Computed values

According to r2SCAN, BaMgZnGa$_2$ (F222, #22) has a lattice constant a of 6.482 Å, a lattice constant b of 6.508 Å, a lattice constant c of 11.24 Å, a density of 5.132 g/cm³, a mean distance to the nearest neighbour of 2.843 Å and a mean distance from Mg to its 4 nearest neighbours of 2.744 Å.

At the r2SCAN level, anatase TiO2 (I41/amd) shows a lattice constant a of 3.778 Å, a lattice constant c of 9.584 Å, a density of 3.878 g/cm³ and a mean distance to the nearest neighbour of 1.933 Å. As measured, it has a = 3.777, c = 9.482 Å (powder X-ray diffraction) and a density of 3.9 g/cm³ (anatase).

According to r2SCAN, InGa2Al3As4Sb2 (Cm) (+1.5% uniaxial strain along [100]) has a lattice constant a of 15.73 Å, a lattice constant b of 4.157 Å, a lattice constant c of 9.906 Å, a density of 4.682 g/cm³, a mean distance to the nearest neighbour of 2.518 Å and a shortest distance from Sb to its first shell of neighbours of 2.592 Å.

According to HSE06+D3, LaH$_2$Br (R$\bar{3}$m, #166) (at 4.5 GPa) has a lattice constant a of 3.934 Å, a lattice constant c of 29.95 Å, a density of 5.481 g/cm³, a mean distance to the nearest neighbour of 2.475 Å, a shortest distance from H to its first shell of neighbours of 2.286 Å and a longest distance from H to its first shell of neighbours of 2.641 Å.

According to PBEsol, PdZnF$_4$ (I$\bar{4}$, #82) has a lattice constant a of 6.529 Å, a lattice constant c of 4.350 Å, a density of 4.439 g/cm³ and a mean distance to the nearest neighbour of 1.919 Å.

At the PBEsol level, Au$_2$Ag$_8$InSn (Cm, #8) (remark: doubtful: the k-mesh, or the interpolation on it, may be too coarse) shows a lattice constant a of 6.076 Å, a lattice constant b of 9.441 Å and a lattice constant c of 7.523 Å.

At the PBEsol level, Al$_3$As$_2$Sb (P3m1, #156) shows a lattice constant a of 4.124 Å, a lattice constant c of 10.12 Å, a density of 3.925 g/cm³ and a mean distance to the nearest neighbour of 2.489 Å.

According to r2SCAN, BaZn$_2$AlSi (Fmm2, #42) has a lattice constant a of 6.310 Å, a lattice constant b of 6.312 Å, a lattice constant c of 10.77 Å, a density of 5.002 g/cm³, a mean distance to the nearest neighbour of 2.767 Å and a mean distance from Si to its 5 nearest neighbours of 2.613 Å.

According to r2SCAN, Al2AsSb (P3m1) (at 0.5 GPa) has a lattice constant a of 4.168 Å, a lattice constant c of 6.887 Å, a density of 4.016 g/cm³, a mean distance to the nearest neighbour of 2.516 Å, a shortest distance from Al to its first shell of neighbours of 2.467 Å and a longest distance from Al to its first shell of neighbours of 2.667 Å.

At the r2SCAN level, Ca4Cu4SbAs3 (I4mm) (at 10 GPa) shows a lattice constant a of 5.760 Å, a lattice constant c of 13.07 Å, a density of 5.828 g/cm³, a mean distance to the nearest neighbour of 2.638 Å, a shortest distance from Ca to its first shell of neighbours of 2.826 Å and a longest distance from Ca to its first shell of neighbours of 3.370 Å.

According to r2SCAN, SrCaRu$_2$SiGe (P4mm, #99) has a lattice constant a of 4.315 Å, a lattice constant c of 6.955 Å, a density of 5.522 g/cm³, a mean distance to the nearest neighbour of 2.637 Å, a mean distance from Ge to its 4 nearest neighbours of 2.494 Å and a mean distance from Si to its 4 nearest neighbours of 2.392 Å.

According to r2SCAN, NbMo$_3$ (P4/mmm, #123) has a lattice constant a of 4.505 Å, a lattice constant c of 3.185 Å, a density of 9.784 g/cm³, a mean distance to the nearest neighbour of 2.758 Å and a mean distance from Mo to its 8 nearest neighbours of 2.758 Å.

At the r2SCAN level, TiNb$_2$Ru$_3$ (P4/mmm, #123) shows a lattice constant a of 3.060 Å, a lattice constant c of 9.801 Å, a density of 9.715 g/cm³, a mean distance to the nearest neighbour of 2.694 Å and a mean distance from Ru to its 14 nearest neighbours of 2.891 Å.

At the r2SCAN level, Ta$_4$Nb$_3$ (P6/mmm, #191) shows a lattice constant a of 5.211 Å, a lattice constant c of 5.488 Å, a density of 12.90 g/cm³, a mean distance to the nearest neighbour of 2.712 Å and a mean distance from Nb to its 4 nearest neighbours of 2.606 Å.

At the r2SCAN level, ordered Ge$_{0.5}$Si$_{0.5}$C (P$\bar{4}$m2, #115) (+1% (001) biaxial strain) shows a lattice constant a of 3.188 Å, a lattice constant c of 4.427 Å, a density of 4.604 g/cm³, a mean distance to the nearest neighbour of 1.923 Å, a shortest distance from Ge to its first shell of neighbours of 1.977 Å and a longest distance from Ge to its first shell of neighbours of 1.977 Å.

At the r2SCAN level, AgAlS$_2$ (P$\bar{4}$m2, #115) (at 1 GPa) shows a lattice constant a of 3.711 Å, a lattice constant c of 6.070 Å, a density of 3.952 g/cm³, a mean distance to the nearest neighbour of 2.334 Å, a shortest distance from S to its first shell of neighbours of 2.265 Å and a longest distance from S to its first shell of neighbours of 2.541 Å. When AgAlS2 (chalcopyrite, I-42d) at ambient pressure is measured, the density is 3.94 g/cm³.